Simulation summary

According to DFT (PBEsol), fluorite-type barium fluoride has an average electron effective mass of 0.49 mₑ. According to SevenNet-0 (machine-learned potential), monoclinic LaNbSe₄ (C2/c) has a ΔH_f of -1.18 eV per atom. According to optB88-vdW, delafossite CuRhO₂ ((0001) plane strained biaxially by -0.8%) has a theoretical bandgap energy of 0.66 eV. As measured, CuRhO2 (R-3m) has an optical gap of 1.9 eV (roughly, at an unstated temperature, by diffuse reflectance, on a powder). At the DFT (PBEsol) level, rhombohedral Zr₂CN (R3m) shows an electronic DOS in a window of about ±0.2 eV centered on the Fermi energy of 0.390 states/eV per atom, an average Fermi velocity of 4.476 10⁵ m/s, a directionally averaged bare plasma frequency of 3.950 eV, a basal-plane Drude plasma energy ħω_p of 3.865 eV, a c-axis Drude plasma frequency of 4.114 eV and a bulk resistivity × MFP, directional mean of 15.95 10⁻¹⁶ Ω m². At the DFT (PBEsol) level, beta-mercury sulfide (F4̄3m) (remark: without LO-TO splitting) shows a highest Γ-point phonon frequency of 167 cm⁻¹. In the lab, HgS (F-43m) shows a highest zone-centre phonon of 177 cm⁻¹ (film, optical spectra). At the DFT (PBE) level, AlB2-type niobium diboride shows a bulk resistivity × MFP, basal plane of 6.161 10⁻¹⁶ Ω m² and a ρ_0 × λ (∥ c) of 5.827 10⁻¹⁶ Ω m². At the PET-OMat-S (machine-learned potential) level, LaMgBN (P4/nmm) shows a ΔH_f of -0.71 eV per atom. According to DFT-LDA, cubic magnesium silicide (Fm3̄m) ((001) plane strained biaxially by -2.25%) has a theoretical bandgap energy of 0.00 eV. Experimentally, unstrained Mg2Si (antifluorite, Fm-3m) has a band gap of 0.77 eV (0 K, indirect). According to non-SCC DFTB (tight binding), cubic boron nitride (F4̄3m) ((111) plane strained biaxially by +1%) has a theoretical bandgap energy of 8.66 eV. Measurements on unstrained BN (cubic, F-43m) find a band gap of 6.4 eV. According to DFT (PBE), bcc lithium ((111) plane strained biaxially by -2.25%) has an electronic DOS in a window of about ±0.2 eV centered on the Fermi energy of 0.479 states/eV per atom, an average Fermi velocity of 8.307 10⁵ m/s, a directionally averaged bare plasma frequency of 6.794 eV, a basal-plane Drude plasma energy ħω_p of 6.837 eV, a c-axis Drude plasma frequency of 6.707 eV and a bulk resistivity × MFP, directional mean of 9.199 10⁻¹⁶ Ω m². Experimentally, unstrained Li (Im-3m) has a plasma energy of 6.4 eV (Drude fit to optical data) and a plasma energy of 6.4 eV (by fitting optical data). At the PET-OMat-S (machine-learned potential) level, rock-salt strontium telluride ((001) plane strained biaxially by +0.8%) shows a κ_l,avg (300 K) of 7.098 W/mK, a κ_ph(300 K) perpendicular to the c axis of 6.811 W/mK, a lattice thermal conductivity in the c direction at 300 K of 7.673 W/mK and an orientation-averaged phonon thermal conductivity at 300 K for isotopically pure material of 7.311 W/mK. At the PET-OMat-S (machine-learned potential) level, tetragonal SbGa₃P₄ (I4̄2m) shows a V/N of 23.4 Å^3/atom.